GGA-PBE run on MnCdPI in P3m1, (11-20) face, 7.8 Å film (remark: doubtful: the cells may differ in a second way, such as a distortion that only some of them made, so their differences needn't come from the stated change) finished: surface energy γ = -0.1 J m-2
MACE-MPA-0 (machine-learned potential) run on cesium triiodide in Pnma finished: V/N = 54 Å³ per atom; vs experimental value: volume 47.45 Å³/atom (diffraction)
GGA-PBE run on SiO2, (0001) film, about 7 Å thick finished: ionization potential = 8.4 eV
WC run on antifluorite Na2Se in Fm-3m, Cd substituting for Na, 1 in 32 finished: theoretical maximum bandgap in the neighbourhood of the Fermi energy = 1.667 eV, theoretical E_gap (HOMO-LUMO) = 0.000 eV
LDA run on YScN2 in C2/m, (010) face, 5.0 Å film (remark: doubtful: it includes the strain energy of another functional's geometry) finished: surface energy γ = 3.0 J m-2
GGA-PBEsol run on ordered In0.2Ga0.8As0.6Sb0.4 in Cm, (010) face, 8.4 Å film finished: average nearest-neighbor distance = 2.509 Å, film thickness measured between the outermost atomic centers = 7.079 Å, closest atom–atom distance = 2.444 Å
GGA-PBE run on Al2PAs in Cm finished: a = 6.877 Å, length of lattice vector b = 11.92 Å, cell length c = 6.876 Å, theoretical density = 2.997 g/cm³, average nearest-neighbor distance = 2.409 Å, lattice angle β of the conventional cell = 109.4 degrees
PET-OMAD-S (machine-learned potential) run on B1 scandium antimonide, (001) face, 5.9 Å film finished: surface energy γ = 0.6 J m-2
GGA-PBE run on Hf2Zr3N5 in C2/m, neutral Hf vacancy, 30-atom cell, from the pure elements finished: E_form = 2.2 eV
GGA-PBE run on diamond cubic silicon in Fd-3m, neutral V_Si, 32-atom cell (remark: doubtful: the moment doesn't fit the electron count, so bands are partly filled on this k-mesh) finished: theoretical E_gap (HOMO-LUMO) = 0.000 eV
GGA-PBE run on Cd8Se4TeS3 in R3m finished: theoretical density = 5.140 g/cm³, average nearest-neighbor distance = 2.627 Å, a = 8.695 Å, cell length c = 21.30 Å, mean bond length at the Te site for 4-fold coordination = 2.792 Å, mean bond length at the S site for 4-fold coordination = 2.602 Å
MACE-MPA-0 (machine-learned potential) run on lithium osmate in R-3c, (11-20) face, 10.2 Å film finished: surface energy γ = 1.3 J m-2
GGA-PBE run on zinc(II) selenide, (10-10)-cut slab, about 10 Å thick, with O for the outermost Se finished: average nearest-neighbor distance = 2.221 Å, height difference Δz between the highest and lowest atoms = 6.677 Å, d_NN between a substituted site and the rest of the film = 1.883 Å
PET-OMat-S+D3(BJ) (machine-learned potential) run on K6Si2O7 in P21/c, neutral H_i, 30-atom cell, from the pure elements finished: E_form = 1.5 eV
RPBE run on Cd3CoS4 in Amm2 finished: maximum site-projected spin moment = 2.292 Bohr magnetons
GGA-PBE run on CdZnO2 in Cm, neutral Cd-on-Zn antisite (site 2 of 3), 36-atom cell, from the pure elements finished: E_form = 0.9 eV